Formula  Symmetry  System  Method  Remark  V_LDA [A^3/atom]  Formation energy in the local density approximation [eV/atom]  measured
TiCoB  P-62m  compare: mixture  LDA  -  9.71  -0.799  -
tetragonal CoGa₅Y  P4/mmm, no. 123  compare: unasked  LDA  -  16.10  -0.536  -
orthorhombic titanium diphosphide (TiP₂)  Pnma, no. 62  compare: mixture  LDA  -  13.44  -0.987  -
orthorhombic ordered PtSn₀.₅Si₀.₅  Pmmn, no. 59  compare: mixture  LDA  -  17.40  -0.637  -
orthorhombic potassium tantalum oxide (KTaO₃)  Ima2, no. 46  compare: structure  LDA  -  14.98  -2.906  KTaO3 (Pm-3m): volume = 12.69 Å³/atom (298 K, diffraction); KTaO3 (perovskite, Pm-3m): formation enthalpy = -1408 kJ/mol (powder, calorimetry)
rhombohedral S₆ScTb₃  R3, no. 146  compare: structure  LDA  4f levels left out  23.13  -2.068  -